Calculated properties

Te₃Y₄Zn (Cmmm, no. 65) by r²SCAN+rVV10 -> net moment 0.0 μB/atom
LaTeCl (P4/nmm), temperature: 300, grain: 20, mass of: Te, mass: 32.0 by Boltzmann equation in the hybrid HSE06, with Te's mass set to 32 -> mean lattice thermal conductivity at 300 K by the Boltzmann equation in HSE06, with one element's mass changed 3.20 W/(m K), lattice thermal conductivity in its best direction at 300 K by the Boltzmann equation in HSE06, with one element's mass changed 3.45 W/(m K), lattice thermal conductivity in its worst direction at 300 K by the Boltzmann equation in HSE06, with one element's mass changed 2.70 W/(m K), ratio of the best direction's lattice thermal conductivity to the worst's at 300 K by the Boltzmann equation in HSE06, with one element's mass changed 1.27, mean lattice thermal conductivity with one isotope of each element at 300 K by the Boltzmann equation in HSE06, with one element's mass changed 3.23 W/(m K), mean width of the phonons, as a share of their frequency, at 300 K by the Boltzmann equation in HSE06, with one element's mass changed 2.32 %
Mg₄O₅Zn (I4/m, no. 87), temperature: 300 by Boltzmann equation in r²SCAN -> mean lattice thermal conductivity in r2SCAN at 300 K 18.7 W/(m K), lattice thermal conductivity in its worst direction at 300 K by the Boltzmann equation in r2SCAN 18.69 W/(m K), ratio of the best direction's lattice thermal conductivity to the worst's at 300 K by the Boltzmann equation in r2SCAN 1.00, mean width of the phonons, as a share of their frequency, at 300 K by the Boltzmann equation in r2SCAN 1.40 %, share of the lattice thermal conductivity that is tunnelling between modes at 300 K by the Boltzmann equation in r2SCAN 4.00 %
CFe₂SiTh (Cmcm, no. 63) by r²SCAN -> shear modulus 90 GPa, Young's modulus 223 GPa
Ge₂HfO₆ (C2/c, no. 15) by HSE (remark: without LO-TO splitting) -> top optical phonon 991 cm-1
MnO₆Sn₂ (P4₂/mnm, no. 136) by r²SCAN+U -> net moment 0.3 μB/atom
(105)-oriented Ru₂Ta surface (I4/mmm, no. 139) by r²SCAN (remark: perhaps lowered by a distortion) -> surface energy 2.4 J/m2
Cu₂In₂S₃Se (C2, no. 5) by HSE -> calculated least direct gap 1.12 eV; vs lab value: CuInSe0.5S1.5 (alloy, I-42d): band gap = 1.33 eV (film, 295 K, optical transmission)
CaGeO3 (P-1) by HSE -> calculated least direct gap 5.17 eV
ZnFeSn2O6 (P1) by r²SCAN+U (remark: without scattering by spins) -> lattice thermal conductivity along a at 300 K by the Boltzmann equation in r2SCAN+U 7.22 W/(m K), lattice thermal conductivity along b at 300 K by the Boltzmann equation in r2SCAN+U 7.03 W/(m K), lattice thermal conductivity along c at 300 K by the Boltzmann equation in r2SCAN+U 6.26 W/(m K), lattice thermal conductivity in its best direction at 300 K by the Boltzmann equation in r2SCAN+U 7.43 W/(m K), mean lattice thermal conductivity with one isotope of each element at 300 K by the Boltzmann equation in r2SCAN+U 6.67 W/(m K)
BeHfSi (P6₃/mmc, no. 194) by r²SCAN+rVV10 -> net moment 0.0 μB/atom
Ag₂InMg (Fm3̄m, no. 225) by r²SCAN -> volume 19 Å³/atom